Calculated properties

We ran DFT-r2SCAN on AgZnInTe3 in Cm and found that its length of lattice vector a is 14.90 angstrom, its unit-cell edge length b is 4.477 angstrom, its cell length c is 6.401 angstrom, its theoretical density is 5.779 g/cm3, its average nearest-neighbour interatomic distance is 2.688 angstrom and its β (conventional cell) is 115.4 °. We ran DFT-r2SCAN on Ni8As2P in C2/m (-0.8% biaxial strain in the (001) plane) and found that its length of lattice vector a is 12.67 angstrom, its unit-cell edge length b is 3.724 angstrom, its cell length c is 5.774 angstrom, its theoretical density is 8.692 g/cm3, its average nearest-neighbour interatomic distance is 2.280 angstrom and its shortest P nearest-neighbour distance is 2.231 angstrom. When Bi3 S2 Sb1 Te4 in R3m (-2.4% (0001) biaxial strain) is calculated with HSE06+D3, the length of lattice vector a is 4.107 angstrom, the cell length c is 62.05 angstrom, the theoretical density is 7.273 g/cm3, the average nearest-neighbour interatomic distance is 2.933 angstrom, the shortest Te nearest-neighbour distance is 2.982 angstrom and the maximum first-shell bond length around tellurium is 3.223 angstrom. When PtSSe in P3m1 (-3% biaxial strain in the (0001) plane) is calculated with r2SCAN+rVV10, the length of lattice vector a is 3.530 angstrom, the cell length c is 22.39 angstrom, the theoretical density is 8.413 g/cm3, the average nearest-neighbour interatomic distance is 2.427 angstrom, the shortest Pt nearest-neighbour distance is 2.385 angstrom and the maximum first-shell bond length around platinum is 2.484 angstrom. When C1 Ge1 Si1 in P3̄m1 (-3.6% (0001) biaxial strain) is calculated with r2SCAN+rVV10, the length of lattice vector a is 2.936 angstrom, the cell length c is 11.09 angstrom, the theoretical density is 4.521 g/cm3, the average nearest-neighbour interatomic distance is 1.877 angstrom, the shortest C nearest-neighbour distance is 1.816 angstrom and the maximum first-shell bond length around carbon is 1.999 angstrom. We ran r2SCAN+D3(BJ) on C₂H₂N₄O₁₂ in P2₁/c (-1.2% (010) biaxial strain) and found that its length of lattice vector a is 7.516 angstrom, its unit-cell edge length b is 7.332 angstrom, its cell length c is 8.089 angstrom, its theoretical density is 2.061 g/cm3, its average nearest-neighbour interatomic distance is 1.214 angstrom and its shortest O nearest-neighbour distance is 1.189 angstrom. Experimentally, C2H2N4O12 (P21/c) has a = 7.549, b = 7.3, c = 8.376 Å (single crystal, 173 K, single-crystal X-ray diffraction, on the paper's own axes). We ran DFT-HSE06 on Be4 Cd2 Se3 Te3 in P3m1 (+2.4% (0001) biaxial strain) and found that its length of lattice vector a is 4.112 angstrom, its cell length c is 19.93 angstrom, its theoretical density is 5.011 g/cm3, its average nearest-neighbour interatomic distance is 2.397 angstrom, its shortest Cd nearest-neighbour distance is 2.610 angstrom and its maximum first-shell bond length around cadmium is 2.781 angstrom. When Co1 Ru1 Ta2 in P4/mmm (at 4 gigapascals) is calculated with DFT-PBEsol, the length of lattice vector a is 3.052 angstrom, the cell length c is 6.229 angstrom, the theoretical density is 14.94 g/cm3, the average nearest-neighbour interatomic distance is 2.639 angstrom, the shortest Ru nearest-neighbour distance is 2.709 angstrom and the maximum first-shell bond length around ruthenium is 3.115 angstrom. We ran rVV10 on H6 Rb1 Ta1 in Cmme (at 2.5 gigapascals) and found that its length of lattice vector a is 6.493 angstrom, its unit-cell edge length b is 8.014 angstrom, its cell length c is 6.854 angstrom, its theoretical density is 5.074 g/cm3, its average nearest-neighbour interatomic distance is 1.992 angstrom and its mean distance between the H site and its first-shell neighbors is 2.037 angstrom. We ran DFT-r2SCAN on As6 Pt4 Sr1 in C2/c and found that its length of lattice vector a is 8.639 angstrom, its unit-cell edge length b is 8.376 angstrom, its cell length c is 12.04 angstrom, its theoretical density is 10.04 g/cm3, its average nearest-neighbour interatomic distance is 2.497 angstrom and its β (conventional cell) is 90.89 °. In experiments on it, a = 8.582 Å (X-ray diffraction, on the paper's own axes). We ran DFT-r2SCAN on CrB-type niobium monoboride (uniaxial [100] strain of +1%) and found that its length of lattice vector a is 3.329 angstrom, its unit-cell edge length b is 8.727 angstrom, its cell length c is 3.158 angstrom, its theoretical density is 7.508 g/cm3, its average nearest-neighbour interatomic distance is 2.148 angstrom and its shortest Nb nearest-neighbour distance is 2.416 angstrom. Measurements on NbB (Cmcm) find a = 3.298, b = 8.724, c = 3.166 Å (diffraction, on the paper's own axes). Measurements on unstrained NbB (Bf, orthorhombic, Cmcm) find a density of 7.6 g/cm³. We ran DFT-r2SCAN on Pb2ZnSTe2 in I4/mmm (at 4.5 GPa) and found that its length of lattice vector a is 4.421 angstrom, its cell length c is 17.10 angstrom, its theoretical density is 7.624 g/cm3, its average nearest-neighbour interatomic distance is 2.597 angstrom and its Zn-site bond length averaged over the 6 nearest neighbours is 2.938 angstrom. When Os1 Ru1 Zr8 in P1̄ (uniaxial [001] strain of -1.6%) is calculated with DFT-r2SCAN, the length of lattice vector a is 5.858 angstrom, the unit-cell edge length b is 5.858 angstrom, the cell length c is 6.516 angstrom, the theoretical density is 8.219 g/cm3, the average nearest-neighbour interatomic distance is 2.817 angstrom and the shortest Os nearest-neighbour distance is 2.814 angstrom. When W2TiMoS8 in P3m1 (-1.6% biaxial strain in the (0001) plane) is calculated with r2SCAN+rVV10, the length of lattice vector a is 3.157 angstrom, the cell length c is 24.87 angstrom, the theoretical density is 5.940 g/cm3, the average nearest-neighbour interatomic distance is 2.399 angstrom, the shortest W nearest-neighbour distance is 2.404 angstrom and the maximum first-shell bond length around tungsten is 2.405 angstrom. We ran DFT-r2SCAN on C1 Ge1 Si4 Sn2 in Pm (at 1.5 gigapascals) and found that its length of lattice vector a is 6.687 angstrom, its unit-cell edge length b is 3.877 angstrom, its cell length c is 6.755 angstrom, its theoretical density is 4.392 g/cm3, its average nearest-neighbour interatomic distance is 2.195 angstrom and its shortest Si nearest-neighbour distance is 1.929 angstrom. We ran HSE06+D3 on xenon(II) fluoride in I4/mmm and found that its length of lattice vector a is 4.393 angstrom, its cell length c is 7.153 angstrom, its theoretical density is 4.074 g/cm3, its average nearest-neighbour interatomic distance is 1.995 angstrom, its shortest Xe nearest-neighbour distance is 1.995 angstrom and its maximum first-shell bond length around xenon is 1.995 angstrom. As measured, XeF2 (I4/mmm) has a = 4.315, c = 6.99 Å (tetragonal, single crystal, X-ray and neutron diffraction) and a density of 4.32 g/cm³ (body-centred tetragonal, 298 K).